Computed values

formula  space group  system  theory  remark  result  measured
cubic AuO2 (gold oxide)  Fm-3m, no. 225  -  PBE+D3(BJ)  -  volume 11.5 Å³ per atom  -
rhombohedral Zn3CdSnSiO8  R3m, no. 160  -  vdW-DF2  -  volume 12.4 Å³ per atom  -
PbSiP2  R3m  at 4 GPa  PET-OMAD-S+D3(BJ) (machine-learned potential)  without LO-TO splitting  top zone-centre optical mode 536 cm^-1  -
monoclinic K2Sn2Se5 (potassium tin selenide)  C2/c, no. 15  +1% equibiaxial strain in (010)  PBEsol  -  electron band mass 0.21 m_e  -
GeHfO4  P21/m  -  PBEsol  doubtful  directionally averaged hole effective mass (harmonic mean) 4.359 m_e  -
tetragonal ZrWO5 (zirconium tungsten oxide)  I4mm, no. 107  -  PBEsol  -  volume 19.5 Å³ per atom  -
orthorhombic GaAlNP  Pmc2_1, no. 26  -1.5% equibiaxial strain in (001)  RPBE+D3  -  volume 15.2 Å³ per atom  -
rhombohedral K4CrPtF12 (potassium chromium platinum fluoride)  R-3m, no. 166  +1.5% equibiaxial strain in (0001)  PBE  -  out-of-plane strain ε_⊥ for the (0001) orientation -1.349 %  -
trigonal Cu2GaAlO4 (copper gallium aluminum oxide)  P-3m1, no. 164  +2% equibiaxial strain in (0001)  PBEsol  -  computed band gap E_g 1.28 eV  unstrained CuAl0.5Ga0.5O2 (alloy, R-3m): band gap = 2.84 eV (optical absorption)
tetragonal LaAgTi2O6 (lanthanum silver titanium oxide)  P4/mmm, no. 123  (001)-plane biaxial strain: +3.6%, cell clamped out of plane  PBEsol+U  -  computed smallest direct gap 2.421 eV  -
hexagonal Sc2GaAlO6 (scandium gallium aluminum oxide)  P-6m2, no. 187  at 4 gigapascals  GLLB-SC  -  electron band mass 0.64 m_e  -
Pb3HfTi2O9  Pmm2  -  PBEsol  -  ΔE_f -2.44 eV/atom  -
LiIn  Pm-3m  -  MACE-MPA-0 (machine-learned potential)  -  Hill shear modulus 19.38 GPa; aggregate Young's modulus Y (VRH) 47.17 GPa; c11 39.88 GPa; c12 21.71 GPa; c44 32.00 GPa; Poisson's ratio (Voigt–Reuss–Hill average) 0.217  -
hexagonal intermetallic Li2Ag  P6/mmm, no. 191  -  PBEsol  doubtful  minimum optical phonon frequency ω_min at the Γ point (imaginary modes negative) -75.45 cm^-1  -
tetragonal intermetallic Ag2Cd  I4/mmm, no. 139  +1.5% equibiaxial strain in (001)  vdW-DF-cx  -  electronic DOS in a window of about ±0.2 eV centered on the Fermi energy 0.284 states/eV per atom; average in-plane normal stress (+ tensile, − compressive) 1.428 GPa  -
rhombohedral GaAlPSb  R3m, no. 160  -  PBE  -  computed smallest direct gap 0.293 eV  -
Ta2Nb3C2N3  Amm2  -  PBEsol  -  electronic DOS in a window of about ±0.2 eV centered on the Fermi energy 0.486 states/eV per atom  -
orthorhombic intermetallic CoAgCu2  Pmm2, no. 25  -  LDA  -  net spin moment 0.37 Bohr magnetons per atom  -
GaSe (gallium selenide)  -  freestanding sheet  PBE  -  unit cell dimension a 3.811 Å; mean nearest-neighbour distance 2.482 Å; distance between the outermost atomic planes 4.821 Å  -
orthorhombic KLaTi2O6 (potassium lanthanum titanium oxide)  Amm2, no. 38  -  SevenNet-l3i5 (machine-learned potential)  -  minimum optical phonon frequency ω_min at the Γ point (imaginary modes negative) 59.98 cm^-1  -
trigonal TiMoC (titanium molybdenum carbide)  P3m1, no. 156  -2.4% equibiaxial strain in (10-10)  PBE  -  lattice constant c 4.705 Å; mass per unit volume 7.026 g/cm³; mean nearest-neighbour distance 2.092 Å; minimum first-shell distance around C 2.087 Å; longest C–neighbour distance in the first coordination sphere 2.135 Å; out-of-plane strain ε_⊥ for the (10-10) orientation 1.994 %  -
rhombohedral GaIn6P7 (gallium indium phosphide)  R3m, no. 160  -  MACE-MPA-0 (machine-learned potential)  -  ΔE_f -0.24 eV/atom  -
L10 NiPt  P4/mmm, no. 123  -  r2SCAN  -  volume 13.1 Å³ per atom  -
trigonal MnZnO2 (manganese zinc oxide)  P3m1, no. 156  +1.5% equibiaxial strain in (0001)  PBEsol  -  volume 12.6 Å³ per atom  -